Simulation summary

Compound & Space group & Case & Theory & Remark & Result & experimental value \\
\hline
AlInPt4Y2 & - & film, in (10-10) orientation,, ~8 Å thick & HSE & - & calculated band gap E_g 0.00 eV & - \\
RuPt2 & I4/mmm & - & PBEsol+DMFT & - & largest screened d-shell local moment in the paramagnetic phase 0.313 Bohr magnetons; largest instantaneous d-electron local moment 1.623 Bohr magnetons & - \\
AlTa2Hf2C3 & P6_3/mmc & - & r2SCAN+SOC & - & D(E) averaged from about 0.4 eV below to about 0.4 eV above E_F 0.243 states/eV per atom & - \\
In2ScYN4 & I-4m2 & - & GGA-PBEsol & - & m_e* 0.19 m_e & - \\
Cr2Ta & Fd-3m & iridium on the chromium site (Ir_Cr), 1/16 substitution & GGA-PBEsol & - & D(E) averaged from about 0.4 eV below to about 0.4 eV above E_F 1.132 states/eV per atom & - \\
Hf5TiN6 & P2/m & neutral Hf vacancy (site 3 of 3), 24-atom cell, from the pure elements & GGA-PBEsol & - & formation energy E_f 3.06 eV & - \\
Cr3Si-type AlNb3 & - & iridium on the aluminum site (Ir_Al), 1/8 substitution & OFR2 & - & D(E) averaged from about 0.4 eV below to about 0.4 eV above E_F 1.131 states/eV per atom & - \\
Au8Cs2Rb2As3P & C222 & - & PET-OMAD-S (machine-learned potential) & doubtful: it relaxed to a cell whose proportions differ from the given one's by over 8% & VRH shear modulus G 4.67 GPa; E_VRH 13.38 GPa; maximum phonon frequency at Γ (simulation cell) 436.7 1/cm; mixing enthalpy with respect to I-4m2 RbCsAu4P2 and I-4m2 RbCsAu4As2 2.791 meV atom⁻¹; Poisson's ratio (Voigt–Reuss–Hill average) 0.433; isotropic aggregate V_P 2.311 km s⁻¹ & - \\
Sc5Ru4Ga & P4/mmm & (101) surface, 9.4 Å film & MACE-MPA-0 (machine-learned potential) & - & surface energy per unit area 1.97 J/m² & - \\
Ni8Fe3 (110) & C2/m & 9.5 Å thick & HSE & doubtful: it includes the strain energy of another functional's geometry & surface energy per unit area 2.30 J/m² & - \\
Nb3SBr7 & P3m1 & two-dimensional crystal, 3-layer-thick film & rVV10 & - & cleavage energy E_cl 0.41 J/m² & - \\
In2Ta3Se6 (10-11) & R32 & 10.1 Å thick & r²SCAN & - & D(E) averaged from about 0.2 eV below to about 0.2 eV above E_F 0.368 states/eV per atom & - \\
Nb2SnZr7C4N6 & Cm & intermediate defect pair & PET-OMat-S (machine-learned potential) & - & E_int of the pair (< 0 for attraction) 0.047 eV & - \\
VZr2NaF11 & C2/m & chlorine on the fluorine site (Cl_F) (site 4 of 5), 1/22 substitution & LC-ωPBE & doubtful & calculated width of the largest electronic gap close to E_F 8.800 eV & - \\
Fe4ScSi2 & P4_2/mnm & neutral silicon-site vacancy (V_Si), supercell of 28 atoms & HSE & - & D(E) averaged from about 0.4 eV below to about 0.4 eV above E_F 0.433 states/eV per atom; DOS spin polarization near E_F -22.84 %; total spin moment m_s of the cell 39.86 Bohr magnetons; maximum local spin moment 2.905 Bohr magnetons & - \\
SnPb4S5 (100) & C2/m & 12.0 Å thick & HSE & - & calculated band gap E_g 1.48 eV & bulk Pb0.8Sn0.2S (alloy, Pnma): band gap = 1.22 eV (295 K, diffuse reflectance) \\
Pd3Au7 & C2/m & neutral Pd vacancy (next to 10 Au and 2 Pd), 30-atom cell, Au-rich & PET-MAD-S 1.6 (machine-learned potential) & - & formation energy E_f 0.67 eV & - \\
Bi4Pt3La3 & I-43d & hafnium on the lanthanum site (Hf_La), 16.7% Hf doping & GGA-PBEsol & - & D(E) averaged from about 0.4 eV below to about 0.4 eV above E_F 0.715 states/eV per atom & - \\
AlMo2N & P6_3/mmc & phosphorus on the nitrogen site (P_N), 12.5% P doping & GGA-PBEsol & - & D(E) averaged from about 0.4 eV below to about 0.4 eV above E_F 0.785 states/eV per atom & - \\
Ni5Nb3Sb5 & C2 & - & r²SCAN & - & unit-cell parameter a 13.04 Å; unit-cell edge length b 5.945 Å; lattice parameter c 9.236 Å & - \\
MgCu2In & P63/mmc & Ni substituting for Cu, 1 in 12 & r²SCAN & - & unit-cell parameter a 4.363 Å; lattice parameter c 7.954 Å; average bond length at the dopant site (11 nearest neighbors) 2.728 Å; volume change per atom -0.616 % & - \\
Al3Pt2Y & P-3m1 & zinc on the aluminum site (Zn_Al), 1/27 substitution & r2SCAN+SOC & - & substitutional energy 0.50 eV & - \\
MnFeNiGa & F-43m & - & PET-OMat-S (machine-learned potential) & - & softest optical mode frequency at q = 0 (negative if unstable) 213.0 1/cm & - \\
PdLa2O2 (100) & I4/mmm & 5.9 Å thick & vdW-DF2 & doubtful: it includes the strain energy of another functional's geometry & surface energy per unit area 1.04 J/m² & - \\
tetragonal Mo3Gd2O12 & - & chlorine on the oxygen site (Cl_O) (site 3 of 4), 1/24 substitution & MS1 & doubtful & total spin moment m_s of the cell 27 Bohr magnetons; maximum local spin moment 6.817 Bohr magnetons & - \\
Al3Ag7 & P-1 & tin on the aluminum site (Sn_Al) (next to 12 Ag), 1/9 substitution & GGA-PBEsol & - & substitutional energy 0.38 eV & - \\
TaCo & Cmcm & (010) surface, 12.4 Å film & GGA-PBEsol & - & work function φ 3.96 eV & - \\
Rh8La3Sr & R3m & neutral rhodium-site vacancy (V_Rh) (site 1 of 4), supercell of 36 atoms & r2SCAN+SOC & - & D(E) averaged from about 0.4 eV below to about 0.4 eV above E_F 0.705 states/eV per atom & - \\
rock salt ScS & Fm-3m & manganese on the scandium site (Mn_Sc), 1/16 substitution & r²SCAN & - & D(E) averaged from about 0.4 eV below to about 0.4 eV above E_F 0.508 states/eV per atom; DOS spin polarization near E_F -4.88 %; total spin moment m_s of the cell 4.524 Bohr magnetons; maximum local spin moment 4.310 Bohr magnetons & - \\
ordered Mg0.25Zn0.75O (110) & Cmcm & 11.0 Å thick & HSE & - & calculated band gap E_g 3.18 eV & Mg0.25Zn0.75O (alloy, P63mc): band gap = 3.83 eV (film, optical absorption) \\
Ag2FeGeSe4 & Pm & Al substituting for Ge, 1 in 4 & SOGGA & doubtful & total spin moment m_s of the cell 0.048 Bohr magnetons; maximum local spin moment 3.254 Bohr magnetons & - \\
In5Zn2Hf4 & P2/m & - & SOGGA11 & - & average volume per atom 21.8 Å³/atom & - \\